DFT results

- orthorhombic BiISe (Pnma): DFT (r2SCAN) formation energy -0.49 eV per atom; vs experiment: formation enthalpy = -103 kJ/mol (at 298 K, by electromotive force measurements)
- ErVO4 (I41/amd): RPBE formation energy -2.91 eV per atom
- cubic Ag₂MoO₄ (Fd3̄m), r²SCAN-relaxed geometry: r2SCAN with independent particles and HSE06's gap electronic permittivity 4.81
- pyrite-type NiSe₂: revPBE volume 17.9 Å³ per atom; vs experiment: volume = 17.67 Å³/atom (diffraction)
- KClO4 (Pnma): B3LYP static dielectric constant 7.3; vs experiment: static permittivity = 5.9 (orthorhombic)
- tetragonal As₂CuO₄ (P4₂/mbc): r2SCANh isotropic shear modulus 18.5 GPa, isotropic Young's modulus 47.4 GPa, isotropic Poisson's ratio 0.282, elastic constant C11 35.8 GPa, elastic constant C12 28.1 GPa, elastic constant C13 18.1 GPa
- 1:2 ordered perovskite Ba₃MgO₉Ta₂, r²SCAN-relaxed geometry: DD-RSH-CAM with spin-orbit coupling calculated least direct gap 6.18 eV
- rhombohedral P₂S₆Sn (R3): B3LYP (remark: it relaxed far from the starting structure) calculated least direct gap 2.68 eV
- T′-CuNd₂O₄ (I4/mmm): PBE0 highest phonon at Γ with LO-TO splitting 616 cm⁻¹
- rock-salt TmAs (Fm-3m): RPBE volume 24.3 Å³ per atom; vs experiment: volume = 23.28 Å³/atom (diffraction)
- KOH (P21/c): PET-OMat (a learned potential that was trained on PBE), at its own relaxed structure and not DFT's volume 14.3 Å³ per atom; vs experiment: volume = 14.04 Å³/atom (diffraction)
- TlCl (Pm-3m), on the r2SCAN+rVV10 structure: LC-ωPBE calculated band gap 7.09 eV; vs experiment: band gap = 3.2 eV (cubic)
- half-Heusler IrMnSn: vdW-DF3-opt2 spin moment of Mn 3.43 μB
- CaFe2O4-type In₂O₄Sr: DFT-PBE formation energy -1.94 eV per atom
- pyrite-type OsTe₂, r²SCAN-relaxed geometry: HLE17 calculated least direct gap 0.40 eV
- hexagonal GePd₂: DFT (r2SCAN) lattice constant a 6.686 Å, lattice constant c 3.526 Å; vs experiment: a = 6.712, c = 3.408 Å (Fe2P type)